Calculated properties

Formula, Symmetry, Case, Functional, Remark, Result, lab value
CaAlSiN₃, #4, -, HSE06, -, calculated largest eigenvalue gap in the neighborhood of the Fermi level 4.747 eV; calculated gap between the highest occupied and lowest unoccupied levels 4.747 eV, "CaAlSiN3 (alloy, Cmc21): band gap 5.0 eV"
CaAlTaO₅, #15, -, r2SCAN, -, calculated largest eigenvalue gap in the neighborhood of the Fermi level 4.444 eV; calculated gap between the highest occupied and lowest unoccupied levels 4.444 eV, -
K2NiF4-type Ba₂ZrO₄, -, "substitutional Bi impurity at the Ba site (Bi_Ba), 1 of 10 replaced", r2SCANh, -, calculated largest eigenvalue gap in the neighborhood of the Fermi level 2.008 eV; calculated gap between the highest occupied and lowest unoccupied levels 1.656 eV; total spin magnetic moment of the cell 1 Bohr magnetons; max. atomic spin moment ms 0.165 Bohr magnetons, -
Ba₃WO₆, #14, -, LAK, -, calculated largest eigenvalue gap in the neighborhood of the Fermi level 3.361 eV; calculated gap between the highest occupied and lowest unoccupied levels 3.361 eV, -
NaBa₃BiO₆, #167, -, DD-r2SCANH, -, calculated largest eigenvalue gap in the neighborhood of the Fermi level 4.553 eV; calculated gap between the highest occupied and lowest unoccupied levels 4.553 eV, -
In2GaAlN4, I-4, "Cd substituting for In (site 1 of 2), 12.5% Cd", HSE06, -, calculated largest eigenvalue gap in the neighborhood of the Fermi level 1.276 eV; calculated gap between the highest occupied and lowest unoccupied levels 0.000 eV; total spin magnetic moment of the cell 1 Bohr magnetons; max. atomic spin moment ms 0.182 Bohr magnetons, -
Ga₄P₃Sb, #121, -, LDA, -, calculated largest eigenvalue gap in the neighborhood of the Fermi level 0.702 eV; calculated gap between the highest occupied and lowest unoccupied levels 0.702 eV, -
InGa₅Al₂N₈, #111, -, r2SCAN, -, calculated largest eigenvalue gap in the neighborhood of the Fermi level 2.274 eV; calculated gap between the highest occupied and lowest unoccupied levels 2.274 eV, -
In2PAs, P1, -, HSE06, -, calculated largest eigenvalue gap in the neighborhood of the Fermi level 0.832 eV; calculated gap between the highest occupied and lowest unoccupied levels 0.832 eV, -
Ag2In2SiS6, Cc, -, HSE06, -, calculated largest eigenvalue gap in the neighborhood of the Fermi level 2.201 eV; calculated gap between the highest occupied and lowest unoccupied levels 2.201 eV, band gap 2.41 eV (monoclinic)
NaMg₂InSe₄, #121, "substitutional Ga impurity at the In site (Ga_In), 1 of 5 replaced", PBEsol, -, calculated largest eigenvalue gap in the neighborhood of the Fermi level 1.968 eV; calculated gap between the highest occupied and lowest unoccupied levels 1.968 eV, -
SrZrO₃, #12, "neutral vacant Zr site (Va_Zr), 40-atom supercell", HSE06, -, calculated largest eigenvalue gap in the neighborhood of the Fermi level 2.767 eV; calculated gap between the highest occupied and lowest unoccupied levels 0.698 eV; total spin magnetic moment of the cell 4 Bohr magnetons; max. atomic spin moment ms 0.920 Bohr magnetons, -
Cs2MgH4, I4/mmm, "neutral H vacancy (6-fold site), 63-atom cell", r2SCANh, -, calculated largest eigenvalue gap in the neighborhood of the Fermi level 2.374 eV; calculated gap between the highest occupied and lowest unoccupied levels 1.293 eV; total spin magnetic moment of the cell 1 Bohr magnetons; max. atomic spin moment ms 0.023 Bohr magnetons, -
CaTiGeO5, C2/c, -, PBE0, -, calculated largest eigenvalue gap in the neighborhood of the Fermi level 5.277 eV; calculated gap between the highest occupied and lowest unoccupied levels 5.277 eV, -
tetradymite Bi₂Te₂S, -, "substitutional Si impurity at the S site (Si_S), 14.3% Si doping", HSE06+D3(BJ), -, calculated largest eigenvalue gap in the neighborhood of the Fermi level 0.659 eV; calculated gap between the highest occupied and lowest unoccupied levels 0.000 eV, "undoped Bi2Te2S (R-3m): band gap 0.22 eV (polycrystal, from the Seebeck coefficient against temperature)"
ZrSn₃S₅Se₃, #156, "substitutional Te impurity at the S site (Te_S) (site 3 of 5), 1 of 15 replaced", LDA, -, calculated largest eigenvalue gap in the neighborhood of the Fermi level 0.352 eV; calculated gap between the highest occupied and lowest unoccupied levels 0.352 eV, -
HgMnF6, R-3, -, HSE06, -, calculated largest eigenvalue gap in the neighborhood of the Fermi level 4.301 eV; calculated gap between the highest occupied and lowest unoccupied levels 4.301 eV; max. atomic spin moment ms 2.887 Bohr magnetons, -
β-TaNO, P21/c, "Co substituting for Ta, 1 in 8", DSH, doubtful, calculated largest eigenvalue gap in the neighborhood of the Fermi level 1.626 eV, undoped TaNO (P21/c): band gap 2.4 eV
GeSi3, Cmcm, "C substituting for Ge, under +2.4% of biaxial strain in the (010) plane, 1 in 8", HSE06, -, calculated largest eigenvalue gap in the neighborhood of the Fermi level 0.287 eV; calculated gap between the highest occupied and lowest unoccupied levels 0.287 eV, -
Sn2Pt2S5Se3, Pm, "P substituting for S (site 2 of 5), 1 in 10", B1WC, "doubtful: the moment doesn't fit the electron count, so bands are partly filled on this k-mesh", calculated largest eigenvalue gap in the neighborhood of the Fermi level 0.303 eV; calculated gap between the highest occupied and lowest unoccupied levels 0.000 eV; total spin magnetic moment of the cell 0.750 Bohr magnetons; max. atomic spin moment ms 0.195 Bohr magnetons, -
LiMnO2, Fddd, "neutral O interstitial, 32-atom cell", HSE06, -, calculated largest eigenvalue gap in the neighborhood of the Fermi level 3.412 eV; calculated gap between the highest occupied and lowest unoccupied levels 3.412 eV; total spin magnetic moment of the cell 0.000 Bohr magnetons; max. atomic spin moment ms 3.451 Bohr magnetons, -
BaCdS₂, #62, -, N12, -, calculated largest eigenvalue gap in the neighborhood of the Fermi level 1.851 eV; calculated gap between the highest occupied and lowest unoccupied levels 1.851 eV, -
NaTl₃Cu₄Te₂O₁₂, #12, -, HSE06, not the ground state, calculated largest eigenvalue gap in the neighborhood of the Fermi level 2.852 eV; calculated gap between the highest occupied and lowest unoccupied levels 2.852 eV; max. atomic spin moment ms 0.740 Bohr magnetons, -
In₂Ga₂Al₃Sb₇, #1, "neutral vacant In site (Va_In) (site 1 of 2), 28-atom supercell", HSE03, -, calculated largest eigenvalue gap in the neighborhood of the Fermi level 0.749 eV; calculated gap between the highest occupied and lowest unoccupied levels 0.000 eV, -
In₅Al₂NP₆, #1, "substitutional C impurity at the P site (C_P) (site 3 of 6), 1 of 12 replaced", HSE06, -, calculated largest eigenvalue gap in the neighborhood of the Fermi level 0.784 eV; calculated gap between the highest occupied and lowest unoccupied levels 0.000 eV, -
Rb₂CoSe₂, #72, "neutral interstitial Co (Coᵢ), 30-atom supercell", HSE06, not the ground state, calculated largest eigenvalue gap in the neighborhood of the Fermi level 1.984 eV; calculated gap between the highest occupied and lowest unoccupied levels 1.984 eV; total spin magnetic moment of the cell 19 Bohr magnetons; max. atomic spin moment ms 2.589 Bohr magnetons, -
Bi₂O₂Se, #139, -, SCAN0, -, calculated largest eigenvalue gap in the neighborhood of the Fermi level 1.896 eV; calculated gap between the highest occupied and lowest unoccupied levels 1.896 eV, -
CsH₆AsC₂Se₂, #15, "substitutional Ge impurity at the As site (Ge_As), 1 of 4 replaced", optB88-vdW, -, calculated largest eigenvalue gap in the neighborhood of the Fermi level 1.834 eV; calculated gap between the highest occupied and lowest unoccupied levels 0.496 eV, -
MgCdZn₄Te₆, #1, "neutral vacant Zn site (Va_Zn) (site 4 of 4), 36-atom supercell", PBEsol, -, calculated largest eigenvalue gap in the neighborhood of the Fermi level 1.226 eV; calculated gap between the highest occupied and lowest unoccupied levels 0.000 eV, -
Ga₂AsSb, #1, "neutral vacant Sb site (Va_Sb) (site 1 of 2), 32-atom supercell", HSE06, -, calculated largest eigenvalue gap in the neighborhood of the Fermi level 0.649 eV; calculated gap between the highest occupied and lowest unoccupied levels 0.000 eV, "undoped GaAs0.5Sb0.5 (alloy, F-43m): band gap 0.81 eV"
WMo₂S₆, #8, "neutral vacant Mo site (Va_Mo), 36-atom supercell", HSE06+D3(BJ), -, calculated largest eigenvalue gap in the neighborhood of the Fermi level 0.468 eV; calculated gap between the highest occupied and lowest unoccupied levels 0.435 eV, -
Ba₂In₂O₅, #15, "substitutional Zn impurity at the In site (Zn_In), 1 of 8 replaced", DD-RSH-CAM, doubtful, calculated largest eigenvalue gap in the neighborhood of the Fermi level 2.915 eV, "Ba2In2O5 (Ima2): optical gap 2.94 eV (at an unstated temperature, by diffuse reflectance spectroscopy, on a polycrystal)"